Computed values

formula	space group	case	functional	remark	result	measured
VWRuC	P-6m2, #187	-	HSE06 hybrid DFT	-	cell volume per atom 11.9 Å3/atom	-
SiBiTe3	R-3	-	HSE06+D3(BJ)	-	cell volume per atom 30.9 Å3/atom	-
ordered Mg0.25Cd0.75Te	P-43m, #215	-	DD-r2SCANH	-	theoretical direct gap E_g,dir 2.333 eV	-
Ti2Ag	I4/mmm, #139	under uniaxial strain of -1% in the [001] direction	HSE12s	-	cell volume per atom 17.1 Å3/atom	-
LiSn2I5	C2	+2% uniaxial strain along [100]	PET-OMAD-S+D3(BJ) (machine-learned potential)	-	E_strained − E_unstrained 0.968 meV per atom; uniaxial stress (tension positive) 0.453 GPa	-
tin(II) oxide	Pmn21, #31	sheared by +0.75% between the [100] and [010] axes	rVV10	-	theoretical E_g 1.41 eV	unstrained SnO (P4/nmm): band gap 0.7 eV (indirect, optical absorption)
Cd4Zn4S7Se	P3m1, #156	-	DFT (PBEsol)	-	theoretical direct gap E_g,dir 0.691 eV	-
CaTiNbIr2	I-4m2, #119	-	HSE06 hybrid DFT	doubtful: it includes the strain energy of another functional's geometry	E_f -0.68 eV atom⁻¹	-
HgSiSe	Pmn21, #31	-	RPA@r2SCAN	doubtful: it includes the strain energy of another functional's geometry	E_f 0.09 eV atom⁻¹	-
SbSe5	P2/m, #10	-	DFT-LDA	doubtful: it includes the strain energy of another functional's geometry	E_f -0.02 eV atom⁻¹	-
Li2HgSiS3Te	Cm, #8	-	HSE06 hybrid DFT	without LO-TO splitting	maximum zone-center phonon frequency (no LO-TO splitting) 524 cm⁻¹	-
Al8N5P3	P3m1	-	BEEF-vdW	-	E_f -0.83 eV atom⁻¹	-
CdGaSbS	R3m, #160	-	r2SCAN meta-GGA	-	conduction-band effective mass 0.09 mₑ	-
LiTaIrAl	F-43m, #216	-	DFT (PBEsol)	-	cell volume per atom 14.2 Å3/atom	-
Sr2Ir3Ge	R-3m, #166	-	vdW-DF-cx	doubtful: it includes the strain energy of another functional's geometry	E_f -0.38 eV atom⁻¹	-
Hf3SSe3Te2	P3m1, #156	-	DFT-LDA	-	cell volume per atom 24.3 Å3/atom	-
h-BN	P63/mmc	-	HSE06 hybrid DFT	-	theoretical E_g 5.49 eV	band gap 5.9 eV (hexagonal)
RbSrCO3F	P-6m2, #187	(10-10)-plane biaxial strain: +1%	r2SCAN meta-GGA	-	min. optical phonon freq. at Γ (imag. as negative) 84.88 cm⁻¹; average high-frequency dielectric constant 2.297; polarization-averaged long-wavelength refractive index 1.516	-
Li3Lu2ScPt3Si3	Imm2	-	DFT (PBEsol)	-	E_f -0.90 eV atom⁻¹	-
KF	P63/mmc	-	DFT (PBEsol)	-	min. optical phonon freq. at Γ (imag. as negative) 91.37 cm⁻¹	-
Cd2AgInS4	Cm, #8	-	DFT (PBEsol)	-	polycrystalline shear modulus in the Voigt-Reuss-Hill approximation 16.31 GPa; polycrystalline Young's modulus (Hill) 44.83 GPa; Poisson's ratio ν_H in the Hill approximation 0.374; isotropic aggregate V_P 4.070 km/s; aggregate shear-wave velocity V_S 1.823 km/s; Debye temperature from elastic constants 211.2 K	-
V6ZnAu	Pm-3	-	DFT (PBEsol)	-	incompressibility 197 GPa	-
Bi3InSe6	R3m, #160	-	GFN1-xTB (tight binding)	-	min. optical phonon freq. at Γ (imag. as negative) 12.60 cm⁻¹	-
Zn4SeS2Te	Cm, #8	under uniaxial strain of +2.4% in the [100] direction	DD-RSH-CAM	-	theoretical E_g 1.98 eV	-
ordered TiSi0.5Ge0.5	Amm2, #38	-	r2SCAN meta-GGA	-	bulk resistivity at room temperature 25.5 μΩ·cm	-
Fe3Al2Ge	P-3m1, #164	-	PET-OMat-S (machine-learned potential)	-	c44 77.62 GPa; Poisson's ratio ν_H in the Hill approximation 0.278; isotropic aggregate V_P 6.517 km/s; aggregate shear-wave velocity V_S 3.616 km/s; Debye temperature from elastic constants 527.0 K	-
vanadium metal	Im-3m, #229	under uniaxial strain of -1.5% in the [111] direction	PET-OMAD-S (machine-learned potential)	-	cell volume per atom 12.9 Å3/atom	unstrained V (Im-3m): volume 13.86 Å³/atom (diffraction)
ordered Ge0.5Si2.5C	Pmm2, #25	uniaxial [100] strain of +3.6%, laterally clamped	HISS	doubtful	theoretical E_g 0.50 eV	-
MoSbBi	I4/mmm, #139	under 2 GPa	r2SCAN+D3(BJ)	doubtful	DOS near E_F (about ±0.2 eV) 0.521 states/eV per atom	-
Cs2AuSb	Cmcm, #63	-	rMS-RPBEl	-	E_f -0.50 eV atom⁻¹	-
InAl4As4Sb	R3m, #160	-	r2SCAN meta-GGA	-	cell volume per atom 25.2 Å3/atom	-
ordered Sn0.125Si0.875	R3m, #160	(0001)-plane biaxial strain: -2%	r2SCAN meta-GGA	-	E_strained − E_unstrained 10.86 meV per atom; average in-plane stress (tensile positive) -3.917 GPa	-